DFT results

Crystal; Space group; System; Functional; Result; measured
ordered Nb₀.₅Ta₀.₅Ge; Pmm2; -; MS2; "electronic DOS in a window of about ±0.2 eV centered on the Fermi energy 0.367 states/eV per atom; average vF 6.473 10⁵ m/s"; -
ordered Sn₀.₂₅Si₀.₇₅O₂; C2/m; -3% strain along [010], no Poisson relaxation; DFT-PBEsol; "average distance from each atom to its closest neighbor 1.779 angstrom; shortest Si–neighbor distance in the first coordination shell 1.738 angstrom; longest Si–X distance (X = first-shell neighbor) 1.887 angstrom"; -
VMoN2; P63/mmc; on the lattice of CrMoN2; DFT-PBEsol; electronic DOS in a window of about ±0.2 eV centered on the Fermi energy 0.302 states/eV per atom; -
thallium lead iodide (TlPbI₃); Pm-3m; -; DFT-PBE; calculated electronic band gap 1.36 eV; TlPbI3 (Cmcm): band gap 2.23 eV (powder, 295 K, diffuse reflectance)
BaSrHfTiO6; F-43m; -; MACE-MPA-0+D3(BJ) (machine-learned potential); formation energy from the elements -3.48 eV atom⁻¹; -
Ni3Cu4; I4/mmm; at 16 GPa; WC; net magnetic moment μ 0.10 Bohr magnetons per atom; -
Ag9 Au1 Bi1 In1; P3m1; -; PET-OMAD-S (machine-learned potential); elastic stiffness c44 22.64 GPa; -
Cr1 F12 Hf1 Zr2; R-3m; (0001)-plane biaxial strain: +3.6%, cell clamped out of plane; DFT-PBEsol; "electronic DOS in a window of about ±0.4 eV centered on the Fermi energy 0.596 states/eV per atom; maximum site-projected spin moment 4.158 μ_B; ΔE vs. the undeformed cell 16.00 meV per atom; average in-plane normal stress (+ tensile, − compressive) 3.571 GPa"; -
Hf1 O5 W1; Pmn2₁; -; DFT-PBE; mean atomic volume 14.5 Å3/atom; -
ordered Ge₀.₄Si₀.₆; C2/m; +1% equibiaxial strain in (001); Tersoff (force field); mean atomic volume 21.3 Å3/atom; -
Si1 Ta1; I-4m2; -; LDA (VWN); calculated electronic band gap 0.00 eV; -
Li1 Na1 Nb2 O6; R3; -2% equibiaxial strain in (11-20); DFT-PBEsol; "c 13.54 angstrom; crystallographic density Dx 4.675 g/cc; average distance from each atom to its closest neighbor 1.945 angstrom; shortest Nb–neighbor distance in the first coordination shell 1.868 angstrom; longest Nb–X distance (X = first-shell neighbor) 2.141 angstrom; strain along the (11-20) plane normal 1.395 %"; -